Calculated properties

## wurtzite CdSe in P63mc
PBEsol results
remark: without LO-TO splitting
ω_max(Γ): 185 cm^-1

## Zn₃Ga₂O₆ in R3m, #160
SevenNet-l3i5 (machine-learned potential) results
remark: without LO-TO splitting
ω_max(Γ): 609 cm^-1

## TaNbN2 in P-6
PET-MAD-S 1.6 (machine-learned potential) results
remark: without LO-TO splitting
ω_max(Γ): 735 cm^-1

## B2 TiRu in Pm-3m
PBE results
remark: without LO-TO splitting
ω_max(Γ): 217 cm^-1

## KLiSe in P4/nmm, #129, uniaxial strain ∥ [100]: +0.8%
PBEsol results
remark: without LO-TO splitting
ω_max(Γ): 369 cm^-1

## BiSbI₆, 2D sheet, biaxial in-plane strain ε = +0.8%
PBEsol results
remark: without LO-TO splitting
ω_max(Γ): 165 cm^-1

## BeO in P42/mnm, +1% biaxial strain in the (001) plane
PBE results
remark: without LO-TO splitting
ω_max(Γ): 950 cm^-1
experimental value: unstrained BeO (bromellite, P63mc): highest zone-centre phonon 1097 cm⁻¹ (Raman)

## MoNbS₄ in P6̄m2, #187, biaxially strained by -1.2% in the (0001) plane
PBE+D3(BJ) results
remark: without LO-TO splitting
ω_max(Γ): 451 cm^-1

## Ti₂Ga₆C in Fm3̄m, #225
PBEsol results
remark: without LO-TO splitting
ω_max(Γ): 307 cm^-1

## α-PbO2-type titanium dioxide, uniaxial strain ∥ [001]: -0.5%
GFN1-xTB (tight binding) results
remark: without LO-TO splitting
ω_max(Γ): 707 cm^-1
experimental value: unstrained TiO2 (rutile, P42/mnm): highest zone-centre phonon 826 cm⁻¹ (single crystal, B2g mode)

## AuTlTe2 in I-4m2
PBEsol results
remark: without LO-TO splitting
ω_max(Γ): 139 cm^-1

## CdHgSe₂ in Pmn2₁, #31
Stillinger-Weber (force field) results
remark: without LO-TO splitting
ω_max(Γ): 249 cm^-1

## α-tungsten trioxide in P4/ncc, #130, under an applied pressure of 8 GPa
vdW-DF-C09 results
remark: without LO-TO splitting
ω_max(Γ): 1089 cm^-1

## NaAu3S2 in C2/m
PET-MAD-S 1.6 (machine-learned potential) results
remark: without LO-TO splitting
ω_max(Γ): 361 cm^-1

## trigonal tellurium
rev-vdW-DF2 results
remark: without LO-TO splitting
ω_max(Γ): 122 cm^-1
experimental value: highest zone-centre phonon 142 cm⁻¹ (Raman)

## zirconium carbide in Fm3̄m, #225, cell parameters taken from TaC
PET-OMAD-S (machine-learned potential) results
remark: without LO-TO splitting
ω_max(Γ): 567 cm^-1